Computed values

BeNiTi4 (Cmmm, no. 65); r²SCAN+rVV10; atomic volume 14.4 Å3/atom
In2MgSe4 (R-3m, no. 166); GGA-PBE; atomic volume 29.8 Å3/atom
LiSiP (Cmcm, no. 63); HSEsol; atomic volume 17.5 Å3/atom
DyMn4O8 (Cm); r²SCAN; atomic volume 11.2 Å3/atom
Pa2O4Se (R-3m); r²SCAN; atomic volume 14.3 Å3/atom
β-GaS (P63/mmc); r²SCAN+D4; atomic volume 21.6 Å3/atom; vs expt.: volume = 21.57 Å³/atom (diffraction)
Mn2O4H (Ima2, no. 46); r²SCAN+U; atomic volume 10.2 Å3/atom
TaLa2SbO8 (C2, no. 5); GGA-PBEsol; atomic volume 13.7 Å3/atom
RbPd2H2 (I4/mmm); r²SCAN; atomic volume 17.0 Å3/atom
Cr2CuSe3Cl (P4_1, no. 76); r²SCAN; atomic volume 20.1 Å3/atom
RuMnBaP2 (Cmme, no. 67); r²SCAN; atomic volume 20.2 Å3/atom
TaBS4 (I4_1/a, no. 88); r²SCAN; atomic volume 15.7 Å3/atom
GaCoFe2 (F-43m, no. 216); GGA-PBE; atomic volume 11.8 Å3/atom; vs expt.: GaCoFe2 (Fm-3m): volume = 11.99 Å³/atom (diffraction)
Lu2SrO4 (Pnma, no. 62); r²SCANh; atomic volume 13.9 Å3/atom
MnTlTe2 (I-4m2, no. 119); r²SCAN; atomic volume 32.3 Å3/atom
Sc7NiCl12 (R-3, no. 148); r²SCAN+U; atomic volume 23.1 Å3/atom